{"formula": "monoclinic Cd₂PdF₈", "sg": "No. 12", "xc": "DFT-HSE06", "calculated band gap Eg [eV]": 4.07}
{"formula": "monoclinic Ag₃ClF₄", "sg": "No. 9", "xc": "DFT-HSE06", "calculated band gap Eg [eV]": 0.75}
{"formula": "monoclinic lanthanum yttrium oxide (LaYO₃)", "sg": "No. 11", "xc": "DFT-r2SCAN", "calculated band gap Eg [eV]": 3.24}
{"formula": "triclinic TlPd(SO₄)₂", "sg": "No. 2", "xc": "DFT-HSE06", "calculated band gap Eg [eV]": 2.34}
{"formula": "Li2Al2Si3O10·2H2O", "sg": "Fdd2", "xc": "DFT-HSE06", "calculated band gap Eg [eV]": 6.71}
{"formula": "monoclinic TlCr₃Se₅", "sg": "No. 12", "xc": "DFT-HSE06", "calculated band gap Eg [eV]": 1.16}
{"formula": "rhombohedral FeIn(BO₃)₂", "sg": "No. 148", "xc": "DFT-HSE06", "calculated band gap Eg [eV]": 3.72}
{"formula": "monoclinic Y₃Si₂O₆Cl₅", "sg": "No. 12", "xc": "DFT-HSE06", "calculated band gap Eg [eV]": 6.14}
{"formula": "hexagonal ruthenium (Ru)", "sg": "No. 194", "xc": "DFT-r2SCAN", "calculated band gap Eg [eV]": 0.00, "observed": "Ru (phase not stated): band gap 0 eV (a metal, no gap)"}
{"formula": "monoclinic Li₂GeV₂SiO₁₀", "sg": "No. 6", "xc": "DFT-HSE06", "calculated band gap Eg [eV]": 3.68}
{"formula": "orthorhombic NaW₂O₅(AsO₄)", "sg": "No. 19", "xc": "DFT-HSE06", "calculated band gap Eg [eV]": 3.24}
{"formula": "orthorhombic In(NH₃)F₃", "sg": "No. 39", "xc": "DFT-HSE06", "calculated band gap Eg [eV]": 6.30}
{"formula": "LiTlSnSe2", "sg": "C2/m", "xc": "r2SCAN+rVV10", "calculated band gap Eg [eV]": 0.69}
{"formula": "monoclinic Li₅Mn₂CrO₈", "sg": "No. 12", "xc": "DFT-HSE06", "calculated band gap Eg [eV]": 2.40}
{"formula": "monoclinic C₇H₈BrNO₂S", "sg": "No. 14", "xc": "DFT-HSE06", "calculated band gap Eg [eV]": 4.80}
{"formula": "orthorhombic RbCuH₂", "sg": "No. 70", "xc": "DFT-HSE06", "calculated band gap Eg [eV]": 2.49}
{"formula": "tetragonal Li₂BaSnSe₄", "sg": "No. 121", "xc": "DFT-HSE06", "calculated band gap Eg [eV]": 2.60, "observed": "band gap 2.18 eV (tetragonal)"}
{"formula": "alpha-germanium telluride", "xc": "DFT-HSE06", "calculated band gap Eg [eV]": 0.72, "observed": "band gap 0.6 eV (distorted rock salt)"}
{"formula": "monoclinic Sr₃NbO₆", "sg": "No. 14", "xc": "DFT-HSE06", "calculated band gap Eg [eV]": 0.36}
{"formula": "monoclinic copper(II) hexafluorozirconate (CuZrF₆)", "sg": "No. 12", "xc": "DFT-r2SCAN", "calculated band gap Eg [eV]": 1.20}
{"formula": "monoclinic Ag₃InCl₈", "sg": "No. 12", "xc": "DFT-HSE06", "calculated band gap Eg [eV]": 0.00}
{"formula": "tetragonal Ba₃SnCl₈", "sg": "No. 139", "xc": "DFT-HSE06", "calculated band gap Eg [eV]": 4.76}
{"formula": "triclinic CuBrCl₃", "sg": "No. 2", "xc": "r2SCAN+rVV10", "calculated band gap Eg [eV]": 0.00}
{"formula": "trigonal HgNpSnI₆", "sg": "No. 149", "xc": "DFT-HSE06", "calculated band gap Eg [eV]": 0.28}